{"formula": "CaPbRu2O6", "sg": "I-42m", "xc": "MACE-MPA-0 (machine-learned potential)", "volume per atom [Å³/atom]": 12}
{"formula": "trigonal barium strontium niobium oxide BaSr2Nb3O9", "sg": "P-3m1, trigonal", "xc": "r²SCAN", "volume per atom [Å³/atom]": 13}
{"formula": "rhombohedral tin zinc oxide SnZnO2", "sg": "R-3m, rhombohedral", "xc": "rev-vdW-DF2", "volume per atom [Å³/atom]": 15}
{"formula": "tetragonal barium yttrium sulfide Ba3Y2S6", "sg": "I4/mmm, tetragonal", "xc": "GGA-PBEsol", "volume per atom [Å³/atom]": 30}
{"formula": "cubic yttrium oxide YO", "sg": "F-43m, cubic", "case": "(110) biaxial strain, ε = +1%", "xc": "GGA-PBE", "volume per atom [Å³/atom]": 19}
{"formula": "cubic LuCaBaAsO6", "sg": "F-43m, cubic", "xc": "MACE-MPA-0 (machine-learned potential)", "volume per atom [Å³/atom]": 13}
{"formula": "hexagonal WSTe", "sg": "P-6m2, hexagonal", "xc": "optB88-vdW", "volume per atom [Å³/atom]": 22}
{"formula": "Pb2SnSe2Te", "sg": "I4mm", "xc": "GGA-PBE", "volume per atom [Å³/atom]": 32}
{"formula": "NbP", "sg": "I41md", "case": "-2.4% biaxial strain in the (100) plane", "xc": "GGA-PBEsol", "volume per atom [Å³/atom]": 15}
{"formula": "CuAl2-type CrSb2", "case": "AFM, alternating (001) planes", "experimental value": "CrSb2 (Pnnm): volume = 22.59 Å³/atom (diffraction)", "xc": "GGA-PBE", "volume per atom [Å³/atom]": 22}
{"formula": "tetragonal intermetallic Fe2PtPd", "sg": "P4/mmm, tetragonal", "xc": "EAM (force field)", "volume per atom [Å³/atom]": 13}
{"formula": "trigonal ytterbium manganese antimonide YbMn2Sb2", "sg": "P-3m1, trigonal", "case": "(0001) biaxial strain, ε = -3%", "experimental value": "unstrained YbMn2Sb2 (P-3m1): volume = 26.35 Å³/atom (diffraction)", "xc": "SevenNet-l3i5 (machine-learned potential)", "volume per atom [Å³/atom]": 25}
{"formula": "LiInC12", "sg": "P6/mmm", "xc": "r²SCAN", "volume per atom [Å³/atom]": 12}
{"formula": "orthorhombic intermetallic Cu2NiSn", "sg": "Amm2, orthorhombic", "case": "(001) biaxial strain, ε = +2%", "experimental value": "unstrained Cu2NiSn (Fm-3m): volume = 13.26 Å³/atom (diffraction)", "xc": "GGA-PBEsol", "volume per atom [Å³/atom]": 14}
{"formula": "orthorhombic zinc mercury telluride Zn3HgTe4", "sg": "Amm2, orthorhombic", "case": "ordered, space group Imm2", "xc": "GGA-PBEsol", "volume per atom [Å³/atom]": 30}
{"formula": "trigonal intermetallic NiAl2", "sg": "P-3m1, trigonal", "xc": "r²SCAN", "volume per atom [Å³/atom]": 13}
{"formula": "rhombohedral lithium bismuth oxide LiBiO3", "sg": "R-3c, rhombohedral", "xc": "MACE-MPA-0+D3(BJ) (machine-learned potential)", "volume per atom [Å³/atom]": 12}
{"formula": "trigonal AlGaNAs", "sg": "P3m1, trigonal", "xc": "GGA-PBEsol", "volume per atom [Å³/atom]": 16}
{"formula": "trigonal NbTaCN", "sg": "P3m1, trigonal", "xc": "PET-MAD-S 1.6 (machine-learned potential)", "volume per atom [Å³/atom]": 11}
{"formula": "Ag5NiSn2", "sg": "Pmm2", "case": "-2% uniaxial strain along [100]", "xc": "PET-OMat-S (machine-learned potential)", "volume per atom [Å³/atom]": 18}
{"formula": "monoclinic Ga2Sb2Se3Te3", "sg": "Cm, monoclinic", "xc": "PBE+D3(BJ)", "volume per atom [Å³/atom]": 26}
{"formula": "CoPd", "sg": "P4/mmm", "xc": "r²SCAN", "volume per atom [Å³/atom]": 13}
{"formula": "L12 Pt3Ni", "sg": "Pm-3m, cubic", "xc": "r²SCAN", "remark": "doubtful", "volume per atom [Å³/atom]": 14}
{"formula": "Zr2SiGe", "sg": "Pmmm", "xc": "MACE-MPA-0 (machine-learned potential)", "volume per atom [Å³/atom]": 19}